DFT results

r2SCANh run on Zn₄TiMo₆N₁₂ (zinc titanium molybdenum nitride) [P312] finished: volume = 10.0 Å³/atom
vdW-DF-cx run on NbTlI₃BrCl₂ [P1] finished: volume = 35.6 Å³/atom
DFT (r2SCAN) run on Sc₄ZrN₅ (scandium zirconium nitride) [I4/m] finished: volume = 11.5 Å³/atom
DFT (r2SCAN) run on AgBa₃HBrF₃ [Imm2] finished: volume = 23.9 Å³/atom
hybrid DFT (HSE06) run on OsV₃HfLu₃B₁₆ [Pm] finished: volume = 9.6 Å³/atom
hybrid DFT (HSE06) run on KBaInH₆ (potassium barium indium hydride) [F4̄3m] finished: volume = 15.2 Å³/atom
DFT (r2SCAN) run on strontium hexaboride (SrB₆) [Pm3̄m] finished: volume = 10.5 Å³/atom
DFT (r2SCAN) run on Mg₈Ni₃Mn₂O₁₃ (magnesium nickel manganese oxide) [P1] finished: volume = 9.5 Å³/atom
r2SCAN+U run on CuTcO₄ (copper technetium oxide) [I4̄] finished: volume = 20.2 Å³/atom
DFT (r2SCAN) run on CdTeO3 [Pbca] finished: volume = 15.1 Å³/atom; vs experiment: CdTeO3 (Pnma): volume 14.95 Å³/atom (293 K, diffraction)
DFT (r2SCAN) run on intermetallic Nb₆AuIn [P4/mmm] finished: volume = 18.3 Å³/atom
r2SCAN+U run on alpha1-chromium(II) diphosphate finished: volume = 11.9 Å³/atom; vs experiment: volume 11.83 Å³/atom (140 K, diffraction)
DFT (r2SCAN) run on KTa(BO3)2 [R-3] finished: volume = 12.5 Å³/atom
r2SCAN+rVV10 run on KZnAlAs2 [P3m1] finished: volume = 23.4 Å³/atom
DFT (r2SCAN) run on intermetallic Re₃CoIr [Cmcm] finished: volume = 13.7 Å³/atom
DFT (r2SCAN) run on RhSbSe [Pmn2₁] finished: volume = 20.8 Å³/atom
r2SCAN+rVV10 run on Se₂S [P2/c] finished: volume = 27.0 Å³/atom
r2SCAN+rVV10 run on Cd₂SbAs [P2₁/c] finished: volume = 26.1 Å³/atom
DFT-PBEsol run on germanium ditelluride (GeTe₂) [P3̄m1] finished: volume = 26.7 Å³/atom
DFT (r2SCAN) run on Sr2ZrTi(BO3)4 [P-1] finished: volume = 11.7 Å³/atom
optB86b-vdW run on Ba₂GaN₂ (barium gallium nitride) [I4/mmm] finished: volume = 22.1 Å³/atom
rev-vdW-DF2 run on Tl₂HF₃ [Immm] finished: volume = 19.2 Å³/atom
HSEsol run on Na₂TlCl₅ (sodium thallium chloride) [Cmcm] finished: volume = 29.1 Å³/atom
DFT (r2SCAN) run on RbBiSb (rubidium bismuth antimonide) [C2/m] finished: volume = 43.4 Å³/atom